Computed values

PET-MAD-S 1.6 (machine-learned potential) predicts that ZrTiV2Si4 in Pmmm has a bulk modulus of 135 GPa. PBEsol gives PtNiSi in #194 (at 5 GPa) a lattice constant a of 3.957 Å, a lattice constant c of 5.375 Å, a density of 12.84 g/cm³, a mean distance to the nearest neighbour of 2.407 Å, a shortest distance from Ni to its first shell of neighbours of 2.285 Å and a longest distance from Ni to its first shell of neighbours of 2.285 Å. PBEsol gives NbW4 in R-3m a density of states within about 0.2 eV of the Fermi level of 0.398 states/eV per atom. HSE06@PBE gives Ge2Bi2Te5 in #8 (+2.25% uniaxial strain along [100]) a computed smallest direct gap of 0.646 eV. MS2 gives platinum monogermanide (PtGe) in #216 (remark: doubtful: it includes the strain energy of another functional's geometry) an energy relative to the Pnma structure of 421.4 meV/atom. PBE gives WMo2Si6 in #21 (-2.4% uniaxial strain along [001]) a computed band gap of 0.00 eV. SCAN predicts that lead zirconate titanate 50/50 (Pb2ZrTiO6) in #25 (-0.5% biaxial strain in the (001) plane) (remark: doubtful) has a mean electron effective mass of 1.22 m_e. PBEsol gives Ba2BiNbO6 in #123 a bulk modulus of 121 GPa. In experiments on BaZr0.5Sn0.5O3 (alloy, Pm-3m) at ambient pressure, the band gap is 4.2 eV (UV-vis diffuse reflectance at room temperature). LDA gives Ba2ZrSnO6 in #225 (at 8 GPa) a computed smallest direct gap of 4.684 eV. MEAM (force field) predicts that Mn3Fe5 in #229 has a shear modulus (Hill average) of 77.89 GPa, a Young's modulus (Hill average) of 201.0 GPa, an elastic constant C11 of 221.2 GPa, an elastic constant C12 of 129.2 GPa and an elastic constant C44 of 110.9 GPa. PBE0 predicts that cubic rubidium triiodoplumbate has a computed band gap of 2.67 eV. PBE+U predicts that EuGa2Ge4 in Cmcm has a net magnetic moment of 1.00 μB/atom. PBE gives WTaAl10 in #149 a density of 5.532 g/cm³, a mean distance to the nearest neighbour of 2.773 Å, a lattice constant a of 4.950 Å, a lattice constant c of 8.978 Å and a mean distance from the Ta site to its 12 nearest neighbours of 2.831 Å. PBE+D3(BJ) gives ScB2As3 in #164 a density of 5.144 g/cm³, a mean distance to the nearest neighbour of 2.206 Å, a lattice constant a of 3.357 Å, a lattice constant c of 19.28 Å and a mean distance from the Sc site to its first shell of neighbours of 2.635 Å. PBE predicts that Sr3TiMoO7 in #107 (+2% biaxial strain in the (100) plane) has a computed band gap of 0.00 eV. mBJ predicts that aluminum orthotantalate (AlTaO4) in #4 (remark: doubtful) has a hole mass (harmonic mean over directions) of 2.683 m_e.